Simulation summary

Within GGA-PBE, AgLiO (I4/mmm, No. 139) is found to have an average volume per atom of 13.7 Å³/atom. Ba2AgO2Cl (R-3m, No. 166) was studied in GGA-PBE, where its average volume per atom equals 26.6 Å³/atom. TiKAs (P4/nmm, No. 129) was studied in r²SCAN+rVV10, where its average volume per atom equals 24.9 Å³/atom. Within GGA-PBEsol, Al2LaGe2 (P-3m1, No. 164) is found to have an average volume per atom of 22.0 Å³/atom. As measured, it has a volume of 22.43 Å³/atom (diffraction). BeNa2P2 (P-421m, No. 113) was studied in r²SCAN+rVV10, where its average volume per atom equals 16.9 Å³/atom. Within r²SCAN, Sr2GeTcO6 (Fm-3m) is found to have an average volume per atom of 11.8 Å³/atom. Within vdW-DF-cx, NbHSe2 (R3m, No. 160) is found to have an average volume per atom of 16.5 Å³/atom. CuAsCl (P-3m1, No. 164) was studied in r²SCAN+rVV10, where its average volume per atom equals 20.7 Å³/atom. Within GGA-PBE, SrP2O3N2 (Pmc21, No. 26) is found to have an average volume per atom of 14.5 Å³/atom. Within GGA-PBE, Hf3IrPt2Sn3 (I-4m2) is found to have an average volume per atom of 21.7 Å³/atom. silver(III) fluoride (C2221, No. 20) was studied in r²SCAN, where its average volume per atom equals 14.0 Å³/atom. Within r²SCAN, RhPtGe (Pnma) is found to have an average volume per atom of 14.6 Å³/atom. TiMnRh4Al2 (P4/mmm) was studied in r²SCAN+rVV10, where its average volume per atom equals 13.7 Å³/atom. Within GGA-PBE, V4B3C2 (Cmcm) is found to have an average volume per atom of 8.7 Å³/atom. Within r²SCAN+rVV10, Fe2KSe3 (Cmcm, No. 63) is found to have an average volume per atom of 25.0 Å³/atom. Within r²SCAN, Rb5I4Br (Amm2, No. 38) is found to have an average volume per atom of 52.6 Å³/atom.